First-principles data

GGA-PBE run on CrMoN2 (R-3m, rhombohedral), in the TiMoN2 lattice finished: density of states within about 0.2 eV of the Fermi level = 0.595 states/eV per atom, mean Fermi velocity = 3.744 10⁵ m/s, spin polarisation near the Fermi level = 37.65 %, largest spin moment on one atom = 2.343 μB
GGA-PBEsol run on HfSnO4 (P21212, orthorhombic) finished: density = 8.354 g/cm³, mean distance to the nearest neighbour = 2.030 Å, lattice constant a = 4.867 Å, lattice constant b = 5.178 Å, lattice constant c = 5.697 Å, mean distance from the Sn site to its 7 nearest neighbours = 2.247 Å
PET-OMAD-S (machine-learned potential) run on face-centered cubic Pd, -2% equibiaxial strain in (001) finished: volume = 14 Å³/atom; vs experiment: unstrained Pd (Fm-3m): volume 14.75 Å³/atom (diffraction)
r²SCAN run on HfSnSe4 (Cm, monoclinic) finished: density = 5.669 g/cm³, mean distance to the nearest neighbour = 2.591 Å, lattice constant a = 16.36 Å, lattice constant b = 5.300 Å, lattice constant c = 8.602 Å, β of the conventional cell = 105.6 °
GW (G0W0@PBE) run on CdBeSSe (P3m1) finished: calculated band gap = 2.0 eV
PBE+D3 run on Sb4O3S3 (C2, monoclinic) finished: volume = 23 Å³/atom
GGA-PBEsol run on ordered Mg0.25Zn0.75O (P3m1, trigonal), +1% equibiaxial strain in (0001) finished: calculated band gap = 1.1 eV; vs experiment: Mg0.25Zn0.75O (alloy, wurtzite, P63mc): band gap 3.8 eV (film, 300 K, optical absorption)
DFT-LDA run on CdGeBi2 (P-4m2) finished: formation energy = 0.2 eV/atom
LDA+U run on TlRbNiF4 (I4mm) (remark: doubtful) finished: mean electron effective mass = 1.96 m_e
DFT-LDA run on MoTiC2 (P3m1) finished: density of states within about 0.2 eV of the Fermi level = 0.513 states/eV per atom
PET-OMat-S (machine-learned potential) run on MnFePtNi (Pmmm), +3% uniaxial strain along [100], other dimensions held finished: energy relative to the unstrained cell = 7.346 meV/atom, uniaxial stress, positive in tension = 5.969 GPa
rev-vdW-DF2 run on Hf2ZrSe4Te2 (P3m1, trigonal), -1% equibiaxial strain in (0001) finished: calculated band gap = 0.0 eV
SevenNet-l3i5+D3(BJ) (machine-learned potential) run on InGaAl2O6 (R3), +1% biaxial strain in the (0001) plane finished: energy relative to the unstrained cell = 2.780 meV/atom, mean in-plane stress, positive in tension = 4.438 GPa
PBE0@PBE run on Ga4TeSeS2, free-standing 2D crystal, biaxially strained in plane by +2% finished: calculated smallest direct gap = 2.838 eV
GGA-PBE run on NiAs-type MnSe, uniaxially strained by -0.5% along [1-100] finished: mean transverse strain = 0.131 %
PBE+D3 run on cubic K3Sb, P = 1 GPa finished: lowest optical phonon at the zone centre (negative if imaginary) = 71.54 cm⁻¹
GGA-PBEsol run on CuNiSeTe (R3m, rhombohedral), P = 12 GPa finished: change in volume = -8.777 %
PW91 run on rutile MnF2 (remark: not the ground state; without LO-TO splitting) finished: highest zone-center phonon frequency = 467 cm-1; vs experiment: highest zone-centre phonon 476 cm⁻¹ (polarized Raman scattering at room temperature)
PET-OMAD-S (machine-learned potential) run on PdAuSn8 (C222) finished: volume = 24 Å³/atom
r²SCAN run on Ba3Ti2SnO9 (Cmmm), +2.4% uniaxial strain along [100] finished: lattice constant a = 5.845 Å, lattice constant b = 17.06 Å, lattice constant c = 4.021 Å, density = 6.379 g/cm³, mean distance to the nearest neighbour = 2.160 Å, shortest distance from Ba to its first shell of neighbours = 2.764 Å
r²SCAN run on HfZrTi2Si2Ge2 (Pm, monoclinic), -3% equibiaxial strain in (100) finished: density of states within about 0.4 eV of the Fermi level = 0.360 states/eV per atom, energy relative to the unstrained cell = 26.27 meV/atom, mean in-plane stress, positive in tension = -8.477 GPa
PET-OMat-S (machine-learned potential) run on TaMo2N3 (P-3m1) finished: volume = 10 Å³/atom
LAK run on InScSTe2, free-standing 2D crystal (remark: doubtful) finished: ionization energy = 5.3 eV
GGA-PBE run on Ga3Al3NP5 (Cm, monoclinic), uniaxially strained by +2% along [010] finished: lattice constant a = 13.96 Å, lattice constant b = 3.863 Å, lattice constant c = 8.957 Å, density = 3.286 g/cm³, mean distance to the nearest neighbour = 2.239 Å, shortest distance from Ga to its first shell of neighbours = 2.032 Å
SCAN run on LiH (Fm-3m, cubic) finished: formation energy = -0.5 eV/atom; vs experiment: formation enthalpy -21.6 kcal/mol (rock-salt)
GGA-PBE run on MgMnO2 (C2/m, monoclinic) finished: volume = 10 Å³/atom
HSE06@PBE run on Rb3NaMg4F12 (Im-3m, cubic) finished: calculated band gap = 8.8 eV
PET-OMAD-S (machine-learned potential) run on tetragonal K2SnCl6 (P4/mnc, tetragonal), +2.4% equibiaxial strain in (001) finished: energy relative to the unstrained cell = 1.508 meV/atom, mean in-plane stress, positive in tension = 0.343 GPa
GGA-PBEsol run on PtNiSi2 (Pmc21), +1.5% shear strain between [100] and [010] finished: calculated band gap = 0.0 eV
r²SCAN run on Sc5YN6 (C2/m, monoclinic) finished: formation energy = -2.1 eV/atom
GGA-PBEsol run on SnGe2 (C2/m, monoclinic), +2% equibiaxial strain in (001) finished: lattice constant a = 14.22 Å, lattice constant b = 4.303 Å, lattice constant c = 5.912 Å, density = 5.367 g/cm³, mean distance to the nearest neighbour = 2.542 Å, shortest distance from Sn to its first shell of neighbours = 2.647 Å
HSE run on Ti3SnS8 (P-4m2, tetragonal) finished: calculated smallest direct gap = 0.339 eV